According to r2SCAN+rVV10, CuNbI$_6$ (P1, No. 1) has an E$_f$ of -0.43 eV per atom.

According to r2SCAN+U, CaDyV2O6 (P21) has an E$_f$ of -3.14 eV per atom.

At the r2SCAN level, K4Te2(CO3) (P-6m2) shows an E$_f$ of -1.54 eV per atom.

In experiments on UTi2O6 (C2/m), the formation enthalpy is -2978 kJ/mol (for the composition U₀.₉₇Ti₂.₀₃O₆, at 298 K, by oxide melt solution calorimetry). At the r2SCAN+rVV10 level, UTi$_2$O$_6$ (C2/m, No. 12) shows an E$_f$ of -3.49 eV per atom.

In the lab, NiAl2O4 (Fd-3m) shows a formation enthalpy of -459.25 kcal/mol, or -2.845 eV/atom (298 K). At the PBE level, inverse spinel nickel aluminum oxide (Imma, No. 74) shows an E$_f$ of -2.30 eV per atom.

According to PBE, Cs$_3$RbPdI$_2$ (R-3m, No. 166) has an E$_f$ of -0.80 eV per atom.

Experiment gives Na2ZrCl6 (P-3m1) a formation enthalpy of -1835 kJ/mol, or -2.113 eV/atom (298 K). At the HSE06+D3 level, Na$_2$ZrCl$_6$ (sodium zirconium chloride) (R-3, No. 148) shows an E$_f$ of -2.08 eV per atom.

At the r2SCAN+rVV10 level, CsRb3Cl4 (R-3m) shows an E$_f$ of -2.29 eV per atom.